DFT results

silver gallium disulfide (R-3m), +1.5% shear strain between [11-20] and [1-100] / GW (G0W0@r2SCAN) / computed minimum direct band gap 2.424 eV [observed: unstrained AgGaS2 (I-42d): band gap 2.58 eV]
Ca3F2Sn (Cmcm), at 1 GPa / DFT-HSE06 / computed minimum direct band gap 1.511 eV
ILi6O5P (F-43m), +3% biaxial strain in the (001) plane, other dimensions held / DFT-HSE06 / computed minimum direct band gap 6.621 eV / energy relative to the unstrained structure 7.831 meV/atom / average in-plane normal stress (+ tensile, − compressive) 3.830 GPa
Cu2GeSe4Sr (I-42m) / DFT-PBEsol (remark: doubtful: the gap is so narrow that the bands may be crossed or inverted) / computed minimum direct band gap 0.142 eV
HfN8Si5 (I-4), +3% biaxial strain in the (001) plane / B3PW91 / computed minimum direct band gap 4.909 eV
β-GaSe (P63/mmc), +2% uniaxial strain along [11-20] / DFT (LDA) / computed minimum direct band gap 0.634 eV [observed: unstrained GaSe (P63/mmc): smallest direct gap 1.97 eV (powder, diffuse reflectance)]
As2CuIn3Se2 (P-4m2) / DFT-HSE06 / computed minimum direct band gap 0.499 eV
Br5RbZn2 (C2), on the lattice of RbZn2I5 / DFT-HSE06 / computed minimum direct band gap 4.686 eV